CsBaBi [Pnma] | HSE06 hybrid DFT | calculated band gap E$_g$ 1.4 eV
monoclinic La$_2$CoMnO$_6$ | HSE06 hybrid DFT | calculated band gap E$_g$ 2.7 eV
cubic double perovskite Sr$_2$CaWO$_6$ | r2SCANh | calculated band gap E$_g$ 4.1 eV [expt.: Sr2CaWO6 (P21/c): band gap 3.6 eV (powder, diffuse reflectance)]
KAgBi$_2$O$_4$ [C2/m, No. 12] | HSE06 hybrid DFT | calculated band gap E$_g$ 3.0 eV
Hf$_2$O$_3$Cl$_2$ [C2/m, No. 12] | HSE06 hybrid DFT | calculated band gap E$_g$ 6.5 eV
Ra$_2$LaReO$_6$ [Fm$\bar{3}$m, No. 225] | PBE0 | calculated band gap E$_g$ 1.6 eV
W2Ru5B3 [Cmc21] | r2SCAN meta-GGA | calculated band gap E$_g$ 0.0 eV
Na$_5$AgBi$_2$ [Pmmn, No. 59] | HSE06 hybrid DFT | calculated band gap E$_g$ 0.0 eV
Rb$_2$GeBr$_6$ [P$\bar{3}$m1, No. 164] | DD-r2SCANH with spin-orbit coupling | calculated band gap E$_g$ 2.7 eV
cubic perovskite CsCaF3 [Pm-3m] | DD-r2SCANH with spin-orbit coupling | calculated band gap E$_g$ 12.3 eV
KPO$_3$ [Pbcm, No. 57] | HSE06 hybrid DFT | calculated band gap E$_g$ 7.3 eV
B$_2$O$_2$NH [Cc, No. 9] | an optimally tuned hybrid | calculated band gap E$_g$ 8.9 eV
K2CeCu2S4 [#12] | r2SCAN meta-GGA | calculated band gap E$_g$ 0.3 eV
KBa$_2$Ta$_3$O$_{10}$ [Amm2, No. 38] | HSE06 hybrid DFT | calculated band gap E$_g$ 3.6 eV [expt.: KBa2Ta3O10 (phase not stated): band gap 3.5 eV (powder)]
KBePO$_4$ [P6$_3$, No. 173] | HSE06 hybrid DFT | calculated band gap E$_g$ 7.4 eV
CsRbPt [F$\bar{4}$3m, No. 216] | HSE06 hybrid DFT | calculated band gap E$_g$ 2.2 eV
K$_6$LaSb$_3$ [Cmc2$_1$, No. 36] | HSE06 hybrid DFT | calculated band gap E$_g$ 1.7 eV
NiAlSi [I4/mmm, No. 139] | r2SCAN meta-GGA | calculated band gap E$_g$ 0.0 eV
ScAsO$_4$·H$_2$O [C2/c, No. 15] | DD-r2SCANH with spin-orbit coupling | calculated band gap E$_g$ 8.1 eV
TeO$_3$ [R$\bar{3}$c, No. 167] | HSE06 hybrid DFT | calculated band gap E$_g$ 3.1 eV [expt.: band gap 3.1 eV (reanalysis of a published diffuse reflectance spectrum)]
Ba2HgAs2 [I4/mmm] | HSE06 hybrid DFT | calculated band gap E$_g$ 0.5 eV
LuIrGe [Pnma, No. 62] | DFT (PBE) | calculated band gap E$_g$ 0.0 eV
SrIn$_2$S$_4$ [Cmcm, No. 63], start: r²SCAN | GW (G₀W₀@r2SCAN) | calculated band gap E$_g$ 2.0 eV
ordered K$_{0.5}$Li$_{0.5}$F [I$\bar{4}$2d, No. 122] | r2SCAN0 | calculated band gap E$_g$ 10.1 eV